GW (G₀W₀@PBE) run on InGaN2 in P3m1 finished: calculated direct gap E_g,dir = 0.916 eV [measured: In0.5Ga0.5N (alloy, wurtzite, P63mc): band gap = 1.75 eV (film, 295 K, optical absorption)]
PBE0@PBE run on monoclinic sodium yttrium chloride finished: calculated direct gap E_g,dir = 7.636 eV
GW (G₀W₀@PBE) run on TiSiO4 in Cmmm, +0.8% uniaxial strain along [100] finished: calculated direct gap E_g,dir = 2.705 eV
GW (G₀W₀@PBE) run on anatase titanium dioxide, C2/c before relaxation finished: calculated direct gap E_g,dir = 3.974 eV [measured: smallest direct gap = 3.98 eV (anatase, experiment quoted from earlier work)]